With DFT (PBE), we obtain for ScNbGe₂ (space group #31) (in the ScNbSi₂ lattice) (remark: doubtful) a DOS near EF (about ±0.2 eV) of 0.228 states/eV per atom.

With DFT (PBE), we obtain for HfGeSi₄N₈ (space group #82) ([001] axis strained by +1.5%, remaining dimensions unchanged) a calculated Eg^dir of 2.534 eV.

Calculations on HfGe₂SiO₈ (space group #35) with revPBE yield a hole effective mass (harmonic mean over directions) of 1.619 mₑ.

With PW91, we obtain for gold (4 GPa) a volume of 17.7 Å^3/atom. Measurements on Au (Fm-3m) at ambient pressure find a volume of 16.96 Å³/atom (diffraction).

Calculations on Sn4S7Te (space group R3m) with DFT (PBEsol) yield a volume of 24.2 Å^3/atom.

Calculations on Ga₆AlP₂As₅ (space group #160) ([0001] axis strained uniaxially by -1%) with r2SCAN meta-GGA yield an average lateral strain of 0.186 %.

With MACE-MPA-0 (machine-learned potential), we obtain for Nb₂PtNiSi₂ (space group #11) (remark: without LO-TO splitting) a maximum zone-center phonon frequency (no LO-TO splitting) of 367 cm⁻¹.

With DFT (PBE), we obtain for Cu₄AlGa₃O₈ (space group #164) ((0001) in-plane biaxial strain of +2.4%) an out-of-plane strain ε⊥ for the (0001) orientation of -0.934 %.

With RPBE, we obtain for Mg₅S₄Se (space group #119) a volume of 25.1 Å^3/atom.

Calculations on VAg₃ (space group #221) with DFT (PBEsol) yield a DOS near EF (about ±0.2 eV) of 0.710 states/eV per atom, a mean carrier speed at the Fermi energy of 3.347 10⁵ m/s, a spin polarization around the Fermi energy of 39.66 % and a max. atomic spin moment ms of 2.985 μB.

With GFN1-xTB (tight binding), we obtain for tungsten ((001) in-plane biaxial strain of -4.5%) a volume of 16.4 Å^3/atom. Experiment gives unstrained W (Im-3m) a volume of 15.85 Å³/atom (diffraction).

Calculations on hexagonal perovskite rubidium nickel chloride ((0001) in-plane biaxial strain of -2.25%, no out-of-plane cell relaxation) with B3LYP yield a net spin moment of 0.40 μ_B/atom.

Calculations on CsLaP2O7 (space group P4/mmm) with SevenNet-l3i5 (machine-learned potential) yield a volume of 12.5 Å^3/atom.

With AM05, we obtain for Na₂PF (space group #143) ([0001] axis strained by +1.5%, remaining dimensions unchanged) a calculated bandgap energy of 0.00 eV.

Calculations on Fe₃Au₃O₈ (space group #155) with DFT (PBE) (remark: doubtful) yield an E_form of -0.44 eV per atom.

With GFN1-xTB (tight binding), we obtain for InGaN₂ (space group #26) ([010] axis strained uniaxially by +0.75%) a lowest zone-center optical phonon frequency (negative if imaginary) of 68.68 cm⁻¹.